γ-Ge3N4 in Fd-3m, No. 227; r²SCAN (remark: without LO-TO splitting); highest-frequency Γ mode without LO–TO splitting 853 cm-1 [experiment: highest zone-centre phonon 856 cm⁻¹ (powder, Raman spectroscopy)]